La$_2$Ni$_2$In (space group #127), ε$_{biax}$ = +1.2% in the (100) plane
functional: GGA-PBEsol
average volume per atom: 21.8 A^3/atom

Ba$_2$ZnSO$_6$ (space group #166)
functional: PET-MAD-S 1.6 (machine-learned potential)
remark: without LO-TO splitting
highest-frequency Γ mode without LO–TO splitting: 766 cm⁻¹

ScAuIn$_5$ (space group #123), under uniaxial strain of -1% in the [001] direction
functional: HSE06
computed VBM–CBM gap: 0.00 eV

Cu3VO4 (space group P-3m1), on the lattice of Cu3PO4
functional: HSE06+D3(BJ)
computed lowest direct band-gap energy E$_{dir}$: 2.167 eV
measured: Cu3VO4 (I-42m): optical gap 1.17 eV (roughly, at an unstated temperature, by diffuse reflectance, on a powder)

Mn$_3$Si$_4$ (space group #139), ferromagnetic
functional: MS-B86bl
remark: doubtful
max. atomic spin moment m$_s$: 0.732 μ_B

Zr$_3$Zn$_4$Si$_2$ (space group #189)
functional: OFR2
E$_{form}$: -0.49 eV per atom

ZrPt$_2$S$_6$ (space group #12)
functional: HSE06
computed lowest direct band-gap energy E$_{dir}$: 1.917 eV

CsHgN$_3$O$_6$ (space group #146), ε$_{biax}$ = -3% in the (0001) plane
functional: WC
remark: doubtful
hole effective mass (harmonic mean over directions): 1.267 m_e

Ga2SbAs (space group P-6m2), on the lattice of Al2SbAs
functional: HSE06
density of states N(E) averaged over approximately E$_F$ ± 0.4 eV: 0.324 states/eV per atom

SrPtGa (space group P213)
functional: PET-OMat-S (machine-learned potential)
E$_{form}$: -0.82 eV per atom

ordered Hg$_{0.25}$Mg$_{0.75}$S$_{0.25}$Te$_{0.75}$ (space group #160)
functional: HSE06
average volume per atom: 31.2 A^3/atom

Nb$_6$Mo$_5$Pt (space group #71)
functional: PET-OMat-S (machine-learned potential)
average volume per atom: 16.9 A^3/atom